[PBEsol+DMFT] SrBiFeNbO6 [R3], -1.5% biaxial strain in the (0001) plane: theoretical bandgap energy = 1.43 eV
[DFT (r2SCAN)] BaCr3O4 [Cmmm, orthorhombic] (remark: not the ground state): theoretical bandgap energy = 0.00 eV
[WC] CuIn2Bi [R3m], at 1.5 GPa: theoretical bandgap energy = 0.00 eV
[DSH] C10H12O8 [P-1, triclinic], at 4.5 GPa: theoretical bandgap energy = 6.62 eV
[hybrid DFT (HSE06)] Ag2InSn [P21/m, monoclinic] (remark: doubtful: it relaxed to a cell whose proportions differ from the given one's by over 8%): theoretical bandgap energy = 0.00 eV
[PBE0] AlBN2 [P3m1, trigonal], biaxially strained by +1.5% in the (0001) plane: theoretical bandgap energy = 6.44 eV
[DFT (LDA)] WRuIr2O8 [Cmm2, orthorhombic], uniaxial strain ε = +2% along [100]: theoretical bandgap energy = 0.00 eV
[vdW-DF] Hf4Pd2AgAu5 [I4mm], I4mm order with 40% unlike pairs: theoretical bandgap energy = 0.00 eV
[HSE06+D3] BiS2 [C2/m, monoclinic]: theoretical bandgap energy = 1.91 eV [observed: BiS2 (monoclinic high-pressure phase, C2/m): band gap = 1.1 eV (powder, UV-Vis-NIR spectroscopy)]
[DFT (LDA)] C3H6CrN2O6 [P21/m], -0.75% biaxial strain in the (001) plane: theoretical bandgap energy = 1.34 eV
[DFT (r2SCAN)] CdMoF6 [P63/mmc, hexagonal], at the lattice parameters of HgMoF6 (remark: doubtful: the gap is so narrow that the bands may be crossed or inverted): theoretical bandgap energy = 0.02 eV
[DFT-PBEsol] Mn14FeCo [P4/mmm]: theoretical bandgap energy = 0.00 eV
[rVV10] C2H5N3S3 [Cc, monoclinic]: theoretical bandgap energy = 1.45 eV
[hybrid DFT (HSE06)] TiPt4Cu [F-43m, cubic], at the lattice parameters of TiCo4Cu: theoretical bandgap energy = 0.00 eV
[DFT-PBEsol] Si3Ge6C [R3m]: theoretical bandgap energy = 0.00 eV
[DFT (r2SCAN)] Mn3IrN [Pm-3m, cubic] (remark: not the ground state; doubtful): theoretical bandgap energy = 0.00 eV
[r2SCAN+D3(BJ)] WSeS [C2/m, monoclinic], C2/m atomic arrangement with 55% mixed pairs: theoretical bandgap energy = 1.06 eV [observed: WSeS (P3m1): optical gap = 1.9 eV (film, 1 layer, 0 K, photoluminescence)]
[rVV10] WSn2S4Se2 [P-1, triclinic], C2/m ordering: theoretical bandgap energy = 0.00 eV
[PBE0] CI4 [Cmc21]: theoretical bandgap energy = 3.29 eV
[DFT (LDA)] Ni3AgSn3 [Cm, monoclinic]: theoretical bandgap energy = 0.00 eV
[vdW-DF2] BiBr3 [P21/c], +1% uniaxial strain along [010], other dimensions held: theoretical bandgap energy = 2.42 eV
[hybrid DFT (HSE06)] Rh7Al [Fm-3m, cubic]: theoretical bandgap energy = 0.00 eV
[hybrid DFT (HSE06)] RuGa2 [Fddd, orthorhombic], biaxially strained by +0.5% in the (001) plane: theoretical bandgap energy = 0.64 eV [observed: unstrained RuGa2 (Fddd): optical gap = 0.85 eV (300 K, direct)]
[DFT (r2SCAN)] Mg3La3Pt2Li [P-62m, hexagonal]: theoretical bandgap energy = 0.00 eV